| crystal | space group | system | observed | method | result |
|---|---|---|---|---|---|
| intermetallic LaAu3 | P6_3/mmc | (21-30) face | - | DFT (r2SCAN) | surface energy 0.75 J/m^2 |
| intermetallic IrCu | R-3m | - | - | DFT (r2SCAN) | density 16.21 g cm⁻³; signed distance to the hull of all other phases (positive above) 85 meV atom⁻¹; atomization energy per atom 5.41 eV per atom; electronic DOS g(E_F) 0.96 per eV per atom |
| thallium hafnium fluoride TlHfF5 | P2_1/c | - | - | DFT (r2SCAN) | average volume per atom 14.8 Å^3/atom |
| nickel zirconium sulfide NiZr2S4 | Cm | - | - | DFT (r2SCAN) | bulk modulus K 78 GPa |
| Ag2MgGeTe4 | I-42m | - | - | HSE06+D3 | magnetic moment 0.00 μ_B/atom |
| cesium gadolinium cadmium sulfide CsGdCdS3 | Cmcm | - | - | DFT (r2SCAN) | bulk modulus K 27 GPa |
| GeO | P2_12_12_1 | neutral Ge vacancy (VGe), Ge-rich | - | DFT (r2SCAN) | energy of formation 1.88 eV |
| Li3Ni4SbO8 | P-1 | - | - | r²SCAN+U | formation energy from the elements -1.65 eV per atom |
| Sr4PI5 | C2/m | - | - | r²SCAN+rVV10 | magnetic moment 0.00 μ_B/atom |
| lead tin telluride Pb4SnTe5 | R-3m | - | - | r²SCAN+rVV10 | density 7.81 g cm⁻³; signed distance to the hull of all other phases (positive above) 3 meV atom⁻¹; atomization energy per atom 3.29 eV per atom |
| magnesium zinc oxide MgZnO2 | Pmc2_1 | - | - | hybrid DFT (HSE06) | formation energy from the elements -2.13 eV per atom |
| AlTi4N3 MAX phase | - | - | volume 11.33 Å³/atom (diffraction) | DFT (r2SCAN) | average volume per atom 11.2 Å^3/atom |